| compound | symmetry | theory | volume per atom [Å³ per atom] | observed |
|---|---|---|---|---|
| Cu₃Ag₅S₄ | P2/m | r²SCANh | 19.9 | - |
| CrFeCuO₄ | Imma | r²SCAN+U | 10.4 | - |
| Ti₃Mn₂LiO₈ | C2/m | DFT-r2SCAN | 11.3 | - |
| SnPtLu | P6̄2m | DFT-r2SCAN | 20.9 | - |
| Al₃Os₄Ta₅Li₄ | P4̄3m | DFT-PBE | 15.1 | - |
| vacancy-ordered double perovskite MnRb₂Cl₆ | Fm3̄m | DFT-PBE | 28.9 | volume 26.45 Å³/atom (diffraction) |
| Mg₃SbAs | Cmmm | r²SCAN+rVV10 | 25.7 | - |
| Fe₄MnTiSi₂ | P4/mmm | DFT-r2SCAN | 11.0 | - |
| ThLiGeF₇ | P1 | DFT-r2SCAN | 14.5 | - |
| YAsSe | P4/nmm | DFT-r2SCAN | 22.3 | - |
| Tl₂CaBa₄Sb | I4/mcm | DFT-PBEsol | 37.8 | - |
| TaBaO₂F₃ | P4/nmm | DFT-r2SCAN | 14.1 | - |